{"formula": "BN", "sg": "P63/mmc", "case": "+1% biaxial strain in the (0001) plane, other dimensions held", "xc": "rVV10", "lowest zone-center optical phonon frequency (negative if imaginary) [cm⁻¹]": 35.83}
{"formula": "1T-tin diselenide", "case": "+1% uniaxial strain along [11-20]", "xc": "PBE+D3(BJ)", "unit cell dimension a [Å]": 3.844, "unit-cell edge length c [Å]": 5.989, "theoretical density [g cm⁻³]": 5.957, "mean nearest-neighbour (NN) spacing [Å]": 2.727, "shortest Se–neighbor distance in the first coordination shell [Å]": 2.727, "largest Se–ligand distance in the first coordination shell [Å]": 2.739, "expt.": "unstrained SnSe2 (CdI2 type (C6), P-3m1): a = 3.811 Å; unstrained SnSe2 (trigonal, P-3m1): density = 6.01 g/cm³"}
{"formula": "Ta2VN3", "sg": "P-6", "xc": "GGA-PBEsol", "V/N [Å³/atom]": 10.5}
{"formula": "SrMnO3", "sg": "P63/mmc", "case": "no spin", "xc": "GGA-PBE", "unit cell dimension a [Å]": 5.449, "unit-cell edge length c [Å]": 4.734, "theoretical density [g cm⁻³]": 5.198, "mean nearest-neighbour (NN) spacing [Å]": 2.051}
{"formula": "spinel iron chromium sulfide", "case": "-0.5% biaxial strain in the (001) plane", "xc": "GGA-PBE", "remark": "not the ground state", "V/N [Å³/atom]": 17.7, "expt.": "unstrained FeCr2S4 (Fd-3m): volume = 17.85 Å³/atom (diffraction)"}
{"formula": "orthorhombic AlB3As4", "sg": "Pmm2", "xc": "r²SCAN", "calculated minimum direct band gap [eV]": 0.467}
{"formula": "orthorhombic Sr2ZrGeO6", "sg": "Amm2", "xc": "optB86b-vdW", "m_e* [mₑ]": 0.36}
{"formula": "tetragonal ordered Hf0.25Zr0.75Se2", "sg": "P-4m2", "xc": "r2SCAN+rVV10", "calculated bandgap energy [eV]": 0.68}